Calculated properties

(120)-oriented Ir4Ga5P surface [Pna21] by GGA-PBEsol → E_surf 1.61 J/m²
Li3Mg2Cu3Ge2Si [Imm2] by r2SCAN+rVV10 → bulk modulus B 75 GPa
LiSbP2S6 [R3] by r²SCAN → bulk modulus B 17 GPa
KCoO2 [R-3m], treated as non-magnetic by r2SCAN+U → mean atomic volume 11.0 Å3/atom; vs measured: KCoO2 (P4/nmm): volume 14.36 Å³/atom (diffraction)
Rb4Pt3S5 [R-3], temperature: 300 by Boltzmann equation in r2SCAN → average κL at 300 K (BTE, r2SCAN) 0.47 W/m-K, lattice thermal conductivity along the least conductive direction at 300 K (BTE, r2SCAN) 0.25 W/m-K, max/min LTC anisotropy at 300 K (DFT-r2SCAN + BTE) 2.33, mean relative phonon linewidth at 300 K (r2SCAN) 2.7 %, r2SCAN coherence fraction κC/(κP + κC) at 300 K 30 %
TlBa2Sr2V3O12 [I41/acd], temperature: 300 by Boltzmann equation in r2SCAN → average κL at 300 K (BTE, r2SCAN) 0.94 W/m-K, lattice thermal conductivity along the least conductive direction at 300 K (BTE, r2SCAN) 0.94 W/m-K, max/min LTC anisotropy at 300 K (DFT-r2SCAN + BTE) 1.01, mean relative phonon linewidth at 300 K (r2SCAN) 3.9 %, relative coherence contribution to the lattice thermal conductivity at 300 K (BTE, r2SCAN) 48.76 %
ordered Cd0.5Zn0.5As0.5P0.5 [P212121] by r²SCAN → crystallographic density Dx 5.77 g/cm3, energy relative to competing phases 87 meV/atom, cohesive energy of the solid 2.36 eV atom⁻¹
Al2TeO6 [P-31m] by r²SCAN → mean atomic volume 9.3 Å3/atom
SrNd2Te4 [P2/m] by r2SCAN+rVV10 → formation energy per atom -1.77 eV atom⁻¹
Sr2SnO4 [P-62m] by HSE → calculated smallest direct gap 4.05 eV; vs measured: Sr2SnO4 (Cmce): optical gap 4.6 eV (roughly, at an unstated temperature, by optical absorption)
CuBSeS [Cc] by r²SCAN → net spin moment 0.00 μB per atom
Gd7Mo7O30 [R-3] by r2SCAN+U (remark: the magnetic order is undecided) → net spin moment 1.05 μB per atom
layered perovskite Nd2Ti2O7 by r2SCAN+U → formation energy per atom -3.62 eV atom⁻¹
tetragonal YOF by HSE06, with r2SCAN's spin-orbit correction → calculated bandgap of the photodiode absorber 6.64 eV
BiTeBr [P3m1] by r2SCAN+rVV10 → net spin moment 0.00 μB per atom
BaPd2O3 [I41/amd] by r²SCAN → mean atomic volume 15.8 Å3/atom